Calculated properties

r²SCAN+D4 predicts that rhombohedral RhTe<sub>6</sub>Cl<sub>3</sub> (R-3c) has a conduction-band density of states effective mass of 3.40 m₀, a minimum CB to CB+1 separation ΔE<sub>min</sub> around the CBM of 0.00 eV, a minimum directional electron effective mass of 0.65 m₀, a largest principal value of the conduction-band effective mass tensor of 1.70 m₀, an energy separation to the next conduction band at the CBM of 0.11 eV and a DOS effective mass m<sub>d</sub>* for holes of 1.13 m₀.
r²SCAN gives titanite-type TiCaGeO<sub>5</sub> (P2<sub>1</sub>/c) a heat of formation of -2.9 eV atom⁻¹.
PBEsol gives B1 Ba1 O4 Sm1 (P6̄m2, No. 187) (remark: 4f levels left out) a calculated bandgap energy of 3.4 eV.
r²SCAN predicts that rhombohedral Al<sub>8</sub>CdAg (R3m) has a calculated bandgap energy of 0.0 eV.
r²SCAN+rVV10 gives M-fergusonite NbLuO<sub>4</sub> a net magnetic moment μ of 0.0 Bohr magnetons per atom.
PBEsol predicts that orthorhombic Pt<sub>5</sub>Pd<sub>3</sub>P (Cmcm) (wavelength: 633, thickness: 10) has a b* value of 4, a chroma C* of 4, a flat-surface absorptance averaged over the solar spectrum of 29 %, a luminous transmittance in daylight (10 nm film) of 21 %, a width of the photon-energy interval showing hyperbolic behaviour of 0.00 eV and a reflectivity difference ΔR between polarisations at λ = 633 nm of 9 points.
r²SCAN+rVV10 predicts that monoclinic Rb<sub>2</sub>N<sub>3</sub>Cl (C2/m) has a K<sub>0</sub> of 17 GPa.
r²SCAN gives hexagonal MoTaSe<sub>2</sub>S<sub>2</sub> (P-6m2) a lowest plasma energy ħω_p over all polarisations of 0.97 eV, a flat-surface absorptance averaged over the solar spectrum of 67 %, a localized surface plasmon resonance quality factor −ε<sub>1</sub>/ε<sub>2</sub> at 633 nm of 0.00, a reflectance at 633 nm of 33 % and a luminous transmittance in daylight (10 nm film) of 44 %.
r²SCAN+rVV10 predicts that alpha-SnCsBr<sub>3</sub> has a calculated Kane energy E<sub>P</sub> of the lowest direct interband transition of 10.53 eV.
r²SCAN+rVV10 predicts that rhombohedral LaTlS<sub>2</sub> (R-3m) has a heat of formation of -1.7 eV atom⁻¹.
r²SCAN, averaged at 300 K predicts that cubic TaRa<sub>2</sub>TlO<sub>6</sub> (Fm-3m) has an average effective mass of holes of 0.87 m₀.
a Pourbaix diagram (r²SCAN, with tabulated energies of ions and oxides) predicts that cubic Au<sub>2</sub>MgY (Fm-3m) (pH: 7) has a Pourbaix decomposition energy at pH 7 and 1.23 V of 3.34 eV atom⁻¹, a dissolved plus gaseous atom fraction on an O- and H-free basis (pH = 7, E = 1.23 V) of 50 % and a Pilling–Bedworth ratio for the O-containing solids formed at pH 7 and 1.23 V of 0.0.
r²SCAN+rVV10 gives CsHgBi (P63/mmc) a net magnetic moment μ of 0.0 Bohr magnetons per atom.
r²SCAN gives orthorhombic CuZrGe (Pnma) a net transport spin polarization along the majority-spin direction of 0.0 %, a minimum plasma frequency over all directions of 2.73 eV, a ħω_p (largest principal component) of 3.78 eV, a resistivity × mean free path (ρλ) of 20.2 10⁻¹⁶ Ω m², a product of bulk resistivity and mean free path along the most favourable axis of 14.3 10⁻¹⁶ Ω m² and a resistivity × electron MFP, worst axis of 25.9 10⁻¹⁶ Ω m².
r²SCAN predicts that Zr2NbCN2 (I4/mmm) has a volume of 12 Å^3/atom.
HSE06 gives orthorhombic Cu<sub>2</sub>SrGeSe<sub>4</sub> (Ama2) a net magnetic moment μ of 0.0 Bohr magnetons per atom.
HSE06 gives orthorhombic BiMgO<sub>4</sub>B (Pnma) a calculated bandgap energy of 4.7 eV.
PBE gives orthorhombic PtBa<sub>2</sub>P<sub>2</sub> (Cmc2<sub>1</sub>) a volume of 27 Å^3/atom.
r²SCAN gives tetragonal GaLuF<sub>6</sub> (P4<sub>2</sub>/mcm) a volume of 11 Å^3/atom.
PBEsol predicts that trigonal Mo<sub>4</sub>ZrSc<sub>3</sub>C<sub>8</sub> (P-3m1) has a volume of 11 Å^3/atom.
r²SCAN+U+rVV10 gives monoclinic VMnTl<sub>2</sub>Br<sub>6</sub> (P2<sub>1</sub>/c) a calculated bandgap energy of 2.4 eV.
r²SCAN+rVV10 gives monoclinic AuRbI<sub>3</sub> (C2/m) a crystallographic density D<sub>x</sub> of 5.54 g/cm3, a signed distance to the hull of all other phases (positive above) of -10 meV per atom and an atomization energy per atom of 2.55 eV atom⁻¹.
r²SCAN+rVV10 predicts that monoclinic SnZr<sub>2</sub>O<sub>6</sub> (C2/m) has a dn_avg/dP of 10.38 10⁻³ per GPa, a largest stress-optical coefficient of 29.3 per TPa, a maximum acousto-optic figure of merit M<sub>2</sub> for longitudinal waves of 14.27 10⁻¹⁵ s³/kg and a maximum Brillouin figure of merit n⁷p²/(ρv) of 468.2 10⁻⁹ m² s/kg.
r²SCAN predicts that BeSiP2 (Pna21) has a volume of 17 Å^3/atom.